| compound | space group | system | measured | functional | remark | result |
|---|---|---|---|---|---|---|
| AsB4P3 | I-42m | - | - | HSE06 hybrid DFT | - | calculated electronic band gap 1.9 eV |
| Cs2O2Pb | P-1 | - | - | DFT (PBEsol) | - | CBM effective mass 0.77 m_0 |
| hexagonal diamond silicon | P63/mmc | strained +1.5% in shear between [11-20] and [0001] | unstrained Si (phase not stated): electron mass = 0.19 m_e (light electrons (smaller of two masses)) | r2SCAN meta-GGA | doubtful | CBM effective mass 0.27 m_0 |
| HfTiCr4 | Pmma | -4.5% uniaxial strain along [100], other dimensions held | - | r2SCAN meta-GGA | - | DOS within ~0.4 eV of EF 0.612 states/eV per atom; strain energy Es 28.83 meV per atom; stress along the uniaxial loading direction (positive for tension) -15.06 GPa |
| MoCr2InB4 | Pmmm | - | - | DFT (PBEsol) | - | lowest q = 0 optical phonon frequency ν_opt (minus sign if imaginary) 83.25 cm⁻¹ |
| corundum-type indium oxide | - | - | In2O3 (bixbyite, Ia-3): band gap = 2.9 eV (direct) | M06-SX | - | calculated direct band gap 3.068 eV |
| N3Cl | Cmc21 | at 2 GPa | - | rev-vdW-DF2 | doubtful | orientationally averaged effective hole mass (harmonic average) 5.556 m_0 |
| NbO8Ti2W | C222 | - | - | r2SCAN meta-GGA | - | calculated electronic band gap 0.0 eV |
| IrMn3RhSe8 | Cm | at 2 gigapascals | - | DFT (PBEsol) | not the ground state | a 11.78 Å; b 7.087 Å; c-axis lattice parameter 5.876 Å; density 7.619 g cm⁻³; mean nearest-neighbour distance 2.439 Å; minimum distance from Ir to its nearest neighbors 2.424 Å |
| double perovskite La2LiO6Ta | - | - | - | DFT (PBEsol) | - | GH 55.45 GPa; VRH Young's modulus 141.0 GPa; Poisson's ratio νH in the Hill approximation 0.272; polycrystalline longitudinal sound velocity 4.907 km/s; polycrystalline transverse sound velocity 2.748 km/s |
| Cs4CrGeBr12 | R-3m | - | - | MACE-MPA-0 (machine-learned potential) | - | average volume per atom 38 Å³ per atom |
| YFeIn | C2/m | - | - | PBEsol+DMFT | - | largest long-lived d-shell local moment in the paramagnetic state 0.674 μB; largest instantaneous d-shell magnetic moment 1.883 μB; quasiparticle mass enhancement 1.814 |
| RbKHfCl6 | I-4 | - | - | HSE06 hybrid DFT | - | enthalpy of formation -2.1 eV atom⁻¹ |
| SnSe (tin selenide) | I4/mmm | keeping the PbSe lattice | unstrained SnSe (Pnma): band gap = 0.88 eV (polycrystal, 95% dense, UV-Vis-NIR reflectance) | HSE12 | - | calculated electronic band gap 0.8 eV |
| NiPt6Ru | I4/mmm | - | - | MACE-MPA-0 (machine-learned potential) | without LO-TO splitting | top zone-centre optical mode 210 cm⁻¹ |
| Tl6Fe2O5 | Cm | on the lattice of K6Fe2O5 | - | r2SCAN meta-GGA | doubtful: the gap is so narrow that the bands may be inverted | CBM effective mass 0.41 m_0 |
| CoIrSi2V2 | P-4m2 | ε = +2% along [110], all other strain components zero | - | DFT (PBEsol) | - | strain energy Es 5.117 meV per atom; stress along the uniaxial loading direction (positive for tension) 5.773 GPa |
| Fe3O5Sr2 | Cmmm | - | - | PET-OMat-S (machine-learned potential) | without LO-TO splitting | top zone-centre optical mode 580 cm⁻¹ |
| SrCdO2 | P4/mmm | - | - | vdW-DF2 | - | elastic stiffness coefficient c13 53.69 GPa; elastic stiffness coefficient c33 171.3 GPa; elastic stiffness coefficient c44 50.31 GPa; Poisson's ratio νH in the Hill approximation 0.262; polycrystalline longitudinal sound velocity 5.219 km/s; polycrystalline transverse sound velocity 2.966 km/s |
| CoIr2Nb | Amm2 | - | - | r2SCAN meta-GGA | - | bulk modulus K 308 GPa |
| SrCaSnPbTe4 | P2/m | +1% uniaxial strain along [010] | - | HSE06 hybrid DFT | - | a 7.944 Å; b 4.639 Å; c-axis lattice parameter 7.987 Å; density 5.772 g cm⁻³; mean nearest-neighbour distance 3.229 Å; minimum distance from Pb to its nearest neighbors 3.293 Å |
| RuP | Pnma | - | - | TPSS | - | DOS within ~0.2 eV of EF 0.546 states/eV per atom |
| C10H6O6 | C2/c | at 1.5 gigapascals | - | HISS | - | calculated electronic band gap 3.4 eV |
| ordered Ge1.5Si1.5N4 | R3 | ε = +3% along [0001], all other strain components zero | - | GW (G0W0 from r2SCAN) | - | calculated direct band gap 4.808 eV |